With PBEsol, we obtain for tetragonal Li2Rh3Al5 (I4/m) a G of 74 GPa and a Young's modulus of 190 GPa.

Calculations on the tetragonal ordered Mg0.5Hg0.5SnP2 (101) surface (I-4) with r2SCAN+rVV10 (remark: may be polar) yield a surface energy γ of 0.88 J m-2.

Calculations on MgCoMo4O8 (F-43m) with r2SCAN+U yield a formation energy of -2.00 eV per atom.

Calculations on rhombohedral KBO2 (R-3c) (wavelength: 200, thickness: 1200, diameter: 40, bias: 3, gap: HSE06, bands: semilocal) with a photodiode's simulation (drift-diffusion, with HSE06's gap and AMSET on r2SCAN's bands) yield a PD bandwidth of 0.30 GHz, a QE (λ = 200 nm) of 1 %, an efficiency-bandwidth product of 0.00 GHz and a J_sat of 70.4 A/cm².

With Boltzmann equation in PET-MAD, on a structure that the potential relaxed and DFT didn't, we obtain for hexagonal Ca6GaN5 (P63/mcm) (temperature: 300) a coherence (tunnelling) conductivity normalised to total κL at 300 K (BTE, MLIP force constants) of 16.98 %, a fraction of the scattering of heat-carrying phonons arising from four-phonon (4ph) processes at 300 K in a Boltzmann transport calculation with a machine learning interatomic potential (MLIP) of 16.3 %, a phonon mean free path at 50% cumulative lattice thermal conductivity at 300 K (BTE, machine-learning potential) of 9.1 nm, a BTE-calculated a-axis lattice thermal conductivity κL at T = 300 K using a machine learning potential (MLP) of 3.32 W/m-K, a κph,b (300 K, MLIP + BTE) of 3.32 W/m-K and a phonon thermal conductivity along the c axis at 300 K from the BTE with an ML potential of 3.47 W/m-K.

Calculations on orthorhombic KHg2 (Imma) with phonons alone in PBEsol, at 300 K yield an electron MFP at 300 K of 4.4 nm.

Calculations on the trigonal HfTaCN (01-12) surface (P-3m1) with r2SCAN yield a vacuum work function of 3.86 eV.

With HISS, we obtain for monoclinic Cd2Si3Se6S2 (P2) a calculated HISS band gap of 3.47 eV and a calculated HISS minimum direct gap minus fundamental gap of 0.11 eV.

Calculations on the tetragonal Pd2AgHg (101) surface (P4/mmm) with r2SCAN yield a surface energy γ of 1.22 J m-2.

Calculations on Cs3CuSiSe4 (Cm) with r2SCAN yield a cell volume per atom of 35.5 Å3/atom.

With r2SCAN+rVV10, we obtain for tetragonal Tl2PbBi2 (I4mm) a formation energy of 0.02 eV per atom.

With r2SCAN, we obtain for monoclinic IrPtP3S (P21) a cell volume per atom of 15.4 Å3/atom.

With HSE06, we obtain for cubic BaZrO3 (Pm-3m) a magnetic moment of 0.00 μ_B/atom.

With Boltzmann equation in PET-MAD, on a structure that the potential relaxed and DFT didn't, we obtain for orthorhombic Y2GeO5 (Pnma) (temperature: 300) an average phonon thermal conductivity at 300 K from Boltzmann transport with an ML potential of 7.51 W/m-K, a lattice thermal conductivity (LTC) along the highest-LTC direction, MLFF-based BTE, 300 K of 10.69 W/m-K, a lattice thermal conductivity along the least conductive direction at 300 K (BTE, machine-learned potential) of 5.73 W/m-K, a κph anisotropy ratio (max/min, 300 K, MLFF + BTE) of 1.87, an average isotopically pure lattice thermal conductivity at 300 K (BTE, machine-learning potential) of 7.53 W/m-K and an average fractional linewidth Γ/ω at T = 300 K from the phonon BTE with an ML potential of 2.09 %.

With GW (G0W0@r2SCAN), we obtain for cubic MgAl2S4 (Fd-3m) a calculated energy band gap of 4.25 eV. Experiment gives MgAl2S4 (Pnma) a band gap of 4.14 eV (single crystal, 300 K, optical energy gap).

With r2SCAN, for the best-conducting or the mean polarisation, we obtain for tetragonal CaTm5MgS8 (P42/mmc) a lowest plasmon energy for the most conductive or the average polarisation of 1.77 eV.

With a learned potential, on a structure that the potential relaxed and DFT didn't, we obtain for In4O (I-43m) a MLIP-relaxed volume (no DFT relaxation) of 24.35 Å3/atom, a MLIP formation energy (MLIP-relaxed structure, no DFT relaxation) of -0.336 eV per atom and a MLIP energy above competing phases (MLIP-relaxed structure, no DFT relaxation) of 304 meV/atom.

With r2SCAN+rVV10, we obtain for trigonal Ge5Te6Cl8 (P-3) a difference in reflectivity between polarization directions at a wavelength of 555 nm of 9 points.

With r2SCAN, we obtain for tetragonal Fe4Ni5 (I4/mmm) a formation energy of -0.08 eV per atom.

Calculations on rhombohedral perovskite LaCrO3 with Boltzmann equation in r2SCAN+U (remark: without scattering by spins) yield a lattice thermal conductivity anisotropy κ_max/κ_min at 600 K (r2SCAN+U, BTE) of 1.27, a lattice thermal conductivity along the least conductive direction at 600 K (BTE, r2SCAN+U) of 1.96 W/m-K and a κl,avg at T = 600 K from r²SCAN+U of 2.10 W/m-K.

With r2SCAN, we obtain for InGa3N4 (P-43m) (temperature: 300) a largest principal value of the r2SCAN BTE lattice thermal conductivity tensor at 300 K of 93.72 W/m-K, a directionally averaged lattice thermal conductivity κl at 300 K for a monoisotopic composition (Peierls–Boltzmann equation, r2SCAN) of 105.93 W/m-K, a 4-phonon to total scattering rate ratio for heat-carrying modes (phonon BTE, r2SCAN, 300 K) of 5.0 %, a phonon mean free path at 50% cumulative lattice thermal conductivity at 300 K (BTE, r2SCAN) of 237.1 nm, an aa component of the lattice thermal conductivity tensor at 300 K (BTE with r2SCAN force constants) of 93.72 W/m-K and a κ_lat,b (300 K, BTE, r2SCAN) of 93.72 W/m-K. In experiments on In0.25Ga0.75N (alloy, P63mc), the thermal conductivity is 2.8 W/(m K) (film, 608 nm, 295 K, time-domain thermoreflectance).

Calculations on rhombohedral Pt3Ga2 (R-3c) with PBEsol yield a G of 38 GPa and a Young's modulus of 108 GPa.

Calculations on tetragonal Ti5SnTe2 (I4/mcm) with r2SCAN+rVV10 yield a calculated density of 6.92 g/cm^3, a decomposition energy ΔEd (compound minus competing phases) of 96 meV/atom, a cohesive energy of 4.62 eV per atom and an electronic density of states at the Fermi level N(EF) of 0.93 per eV per atom.

With HSE06, with r2SCAN's spin-orbit correction, we obtain for K2UO4 (I4/mmm) a calculated photodiode Eg of 3.42 eV.